Calculated properties

Crystal  Symmetry  System  experiment  Method  Remark  Result
Cd2ZnSSe2  Cm  -2% equibiaxial strain in (100)  -  PBEsol  -  calculated energy band gap 0.66 eV
rutile-type WO2  -  +2.4% equibiaxial strain in (001)  -  LDA  doubtful  D(E) averaged from about 0.2 eV below to about 0.2 eV above EF 0.230 states/eV per atom
NbMo3S6Se2  Pm  -  -  optB86b-vdW  doubtful  D(E) averaged from about 0.4 eV below to about 0.4 eV above EF 0.263 states/eV per atom
Ti2Sn3S5Se5  P3m1  -  -  PBE+D3(BJ)  -  a 3.644 Å; cell length c 29.21 Å; density 4.979 g/cc; average distance from each atom to its closest neighbor 2.576 Å; distance from sulfur to the closest atom in its first coordination shell 2.444 Å; longest S–neighbour distance in the first coordination sphere 2.582 Å
BaPbSn2O6  Pmm2  +1% equibiaxial strain in (100)  -  PBE  doubtful  hole conductivity effective mass (directional harmonic mean) 1.302 m₀
ordered In0.5Al0.25Ga0.25Sb  P3m1  -  -  PBEsol  -  volume 31.8 Å³/atom
In2Al5As5Sb2  Cm  in the Ga2Al5As5Sb2 lattice  -  PBEsol  -  average distance from each atom to its closest neighbor 2.482 Å; mean distance d_avg of the 4 nearest atoms from the In site 2.661 Å
modified-fluorite RuO2  -  -  -  PBE  -  D(E) averaged from about 0.4 eV below to about 0.4 eV above EF 0.536 states/eV per atom
cubic LaFeO3  Pm-3m  -  LaFeO3 (Pnma): volume = 12.10 Å³/atom (50 K, diffraction)  r2SCAN  doubtful  volume 11.8 Å³/atom
KLaSn2O6  P4/mmm  -  -  LAK  -  calculated smallest direct gap 3.393 eV
In2CO3  P63/mcm  -  -  r2SCAN  -  D(E) averaged from about 0.4 eV below to about 0.4 eV above EF 0.075 states/eV per atom
B2 CoGa  Pm-3m  -3.6% uniaxial strain along [110]  -  AM05  -  D(E) averaged from about 0.2 eV below to about 0.2 eV above EF 0.526 states/eV per atom; mean Fermi velocity ⟨vF⟩ 3.390 10⁵ m/s; strain energy 5.890 meV atom⁻¹; axial stress under uniaxial loading (tensile positive) -5.070 GPa
CPb9  I-4  -  -  SevenNet-l3i5 (machine-learned potential)  doubtful: it relaxed to a cell whose proportions differ from the given one's by over 8%  heat of formation 0.42 eV per atom
L12 InPt3  Pm-3m  -  volume = 15.86 Å³/atom (diffraction)  r2SCAN+rVV10  -  volume 16.1 Å³/atom
MnPS3  C2/m  +2% equibiaxial strain in (001)  unstrained MnPS3 (C2/m): optical gap = 2.94 eV (with localised transitions between d levels at lower energies, at 5 K)  PBE0  -  calculated energy band gap 3.45 eV
PbGe3Si2N8  Pm  -1.2% uniaxial strain along [010]  -  PET-MAD-S 1.6 (machine-learned potential)  -  strain energy 2.057 meV atom⁻¹; axial stress under uniaxial loading (tensile positive) -4.495 GPa
LuAgZnP2  P3m1  ε = +2% along [0001], all other strain components zero  -  HSE06@PBE  -  calculated smallest direct gap 1.497 eV
zinc-blende BP  F-43m  -4.5% uniaxial strain along [111]  -  GFN1-xTB (tight binding)  -  strain energy 28.98 meV atom⁻¹; axial stress under uniaxial loading (tensile positive) -17.55 GPa
HfZr4CN4  R3m  -1.5% equibiaxial strain in (0001)  -  vdW-DF2  -  D(E) averaged from about 0.2 eV below to about 0.2 eV above EF 0.317 states/eV per atom
beta-Si3N4  P63/m  +2.4% uniaxial strain along [1-100]  -  CHGNet 0.3.0 (machine-learned potential)  -  strain energy 4.645 meV atom⁻¹; axial stress under uniaxial loading (tensile positive) 5.912 GPa
diopside (CaMgSi2O6)  C2/c  -0.75% uniaxial strain along [010]  unstrained CaMgSi2O6 (C2/c): volume = 10.98 Å³/atom (diffraction)  PBE  -  volume 11.4 Å³/atom
GdGa2AlO6  R3  in the InGa2AlO6 lattice  -  PBEsol  doubtful  hole conductivity effective mass (directional harmonic mean) 2.095 m₀
ordered Hf0.5Ti0.5SiO4  I-4m2  -2.4% equibiaxial strain in (001)  -  HSEsol  -  calculated smallest direct gap 4.433 eV
anatase TiO2  I41/amd  +2% equibiaxial strain in (001)  unstrained TiO2 (anatase, I41/amd): smallest direct gap = 3.98 eV (experiment quoted from earlier work)  HSE06  -  calculated smallest direct gap 3.892 eV